DFT results

Within DFT-PBEsol, hexagonal zinc metatitanate is found to have a lattice constant a of 5.068 Å, a lattice constant c of 13.84 Å, a density of 5.218 g/cm³ and a mean distance to the nearest neighbour of 1.902 Å. Experiment gives ZnTiO3 (R-3) a = 5.079, c = 13.927 Å (ilmenite) and a density of 5.16 g/cm³.
thortveitite-type scandium pyrogermanate ((100) in-plane biaxial strain of -1.5%) was studied in DFT-HSE06, where its volume equals 12 Å³/atom.
Pd2 Ta1 in Immm, no. 71 ((001) in-plane biaxial strain of +2.4%) was studied in DFT-r2SCAN, where its volume equals 16 Å³/atom. As measured, unstrained Pd2 Ta1 (Immm) has a volume of 15.36 Å³/atom (diffraction).
Within HSE12, V3 W5 in Im-3m, no. 229 (remark: without LO-TO splitting) is found to have a highest zone-center phonon frequency of 311 cm-1.
Bi1 O2 S4 Y3 in Cm, no. 8 was studied in DFT-HSE06 (remark: doubtful: it includes the strain energy of another functional's geometry), where its energy of mixing from Bi2OS2 and Y2OS2 in the Ibam structure equals 10.20 meV/atom.
In1 N3 Sc2 in Immm, no. 71 (uniaxial strain ε = +1% along [100]) was studied in PET-OMAD-S (machine-learned potential), where its volume equals 12 Å³/atom.
BaSrPb4Te6 in C2/m (-2.4% uniaxial strain along [010]) was studied in rev-vdW-DF2, where its energy relative to the unstrained cell equals 2.725 meV/atom and its uniaxial stress, positive in tension equals -0.959 GPa.
Within r2SCAN+SOC, Al1 Cu5 in F-43m, no. 216 is found to have a density of states within about 0.2 eV of the Fermi level of 0.439 states/eV per atom.
Within DFT-HSE06, Cu1 Zn6 Zr2 in P6/mmm, no. 191 is found to have a computed band gap of 0.0 eV.
Within DFT-HSE06, Cl6 Cr1 Cs1 Na1 in P312, no. 149 (remark: doubtful: the run may have ended in a false, metastable or unconverged electronic or spin state) is found to have a density of states within about 0.2 eV of the Fermi level of 0.564 states/eV per atom and a spin polarisation near the Fermi level of 99.60 %.
stannite Cu2HgSnSe4 was studied in DFT-r2SCAN, where its formation energy equals -0.3 eV/atom.
ordered In0.8Al0.2P in Imm2, no. 44 was studied in DFT-PBEsol, where its formation energy equals -0.3 eV/atom.
Within AM05, Pb3ZnSTe2Se in Pm (+2.4% uniaxial strain along [001], other dimensions held) is found to have a computed band gap of 0.8 eV.
Ag1 Al1 Ga2 La1 in I-4m2, no. 119 was studied in PET-OMat-S (machine-learned potential), where its lowest optical phonon at the zone centre (negative if imaginary) equals 58.38 cm⁻¹.
Cl6 Ge1 Tl1 Y1 in P312, no. 149 was studied in DFT-PBEsol (remark: without LO-TO splitting), where its highest zone-center phonon frequency equals 254 cm-1.
Within DFT (LDA), LiCu6Ge in P-6m2 is found to have a computed band gap of 0.0 eV.